DFT results

- YTiNO2 (I2_12_12_1, orthorhombic), neutral missing Ti atom (V(Ti)), 40-atom cell: evGW@r²SCAN (remark: doubtful) theoretical maximum bandgap in the neighbourhood of the Fermi energy 1.929 eV
- RbK2LaI6 (R3, rhombohedral), neutral missing I atom (V(I)) (site 2 of 2), 30-atom cell: r²SCAN theoretical maximum bandgap in the neighbourhood of the Fermi energy 3.278 eV, theoretical HOMO-LUMO gap 0.171 eV
- B1 ZnO, Nb on the Zn site (Nb(Zn)), 1 in 16: MS0 (remark: doubtful: the moment doesn't fit the electron count, so bands are partly filled on this k-mesh) theoretical maximum bandgap in the neighbourhood of the Fermi energy 1.086 eV, theoretical HOMO-LUMO gap 0.000 eV [experimental value: undoped ZnO (P63mc): band gap = 3.37 eV (powder, 10 K, photoluminescence)]
- C2BiO3 (C2/m, monoclinic): r²SCAN+rVV10 theoretical maximum bandgap in the neighbourhood of the Fermi energy 2.424 eV, theoretical HOMO-LUMO gap 2.424 eV
- BaBi2F12 (P-1, triclinic): HSE06+D3(BJ) theoretical maximum bandgap in the neighbourhood of the Fermi energy 5.401 eV, theoretical HOMO-LUMO gap 4.850 eV
- PbHgZn2Te4 (Pmm2, orthorhombic), neutral interstitial Te (Te(i)), 32-atom cell: r²SCAN theoretical maximum bandgap in the neighbourhood of the Fermi energy 1.105 eV, theoretical HOMO-LUMO gap 1.105 eV
- Sc4CdZnO8 (F-43m), neutral H interstitial, 28-atom cell: HSE theoretical maximum bandgap in the neighbourhood of the Fermi energy 4.400 eV, theoretical HOMO-LUMO gap 0.000 eV
- BaGa4O7 (C2/c, monoclinic), F on the O site (F(O)) (site 3 of 4), 1 in 14: GGA-PBEsol theoretical maximum bandgap in the neighbourhood of the Fermi energy 2.131 eV, theoretical HOMO-LUMO gap 0.000 eV
- wurtzite-derived Zn2PN3, Sb on the P site (Sb(P)), 8.33% Sb: r²SCANh (remark: doubtful: the cell isn't fully relaxed) theoretical maximum bandgap in the neighbourhood of the Fermi energy 3.529 eV, theoretical HOMO-LUMO gap 3.529 eV [experimental value: undoped Zn2PN3 (Cmc21): band gap = 3.8 eV (powder, 295 K, diffuse reflectance)]
- delafossite CuInO2 (R-3m, rhombohedral): LDA+U theoretical maximum bandgap in the neighbourhood of the Fermi energy 0.639 eV, theoretical HOMO-LUMO gap 0.639 eV
- MgZn2S2Se (Cm): HISS theoretical maximum bandgap in the neighbourhood of the Fermi energy 3.718 eV, theoretical HOMO-LUMO gap 3.718 eV
- ordered CaSe0.25Te0.75 (Cmmm, orthorhombic): HSE theoretical maximum bandgap in the neighbourhood of the Fermi energy 2.328 eV, theoretical HOMO-LUMO gap 2.328 eV
- K8Au2TeCl5 (Cmmm, orthorhombic), far pair: GGA-PBEsol (remark: doubtful) theoretical maximum bandgap in the neighbourhood of the Fermi energy 2.973 eV, theoretical HOMO-LUMO gap 0.000 eV
- BaBi2O6 (Fddd, orthorhombic), Mo on the Bi site (Mo(Bi)), 1 in 8: WC theoretical maximum bandgap in the neighbourhood of the Fermi energy 1.151 eV, theoretical HOMO-LUMO gap 0.000 eV [experimental value: undoped BaBi2O6 (P-31m): optical gap = 1.93 eV (diffuse reflectance)]
- Ba2P7I (P21/m), Se substituting for P (site 5 of 5), 1 in 28: HISS theoretical maximum bandgap in the neighbourhood of the Fermi energy 1.221 eV, theoretical HOMO-LUMO gap 1.221 eV, net spin magnetization integrated over the cell 1 μ_B, highest spin magnetic moment among all atomic sites 0.222 μ_B
- Cd4MnS5 (I-4, tetragonal), P on the S site (P(S)) (next to 3 Cd and 1 Mn), 1 in 15: r²SCAN theoretical maximum bandgap in the neighbourhood of the Fermi energy 0.778 eV, theoretical HOMO-LUMO gap 0.168 eV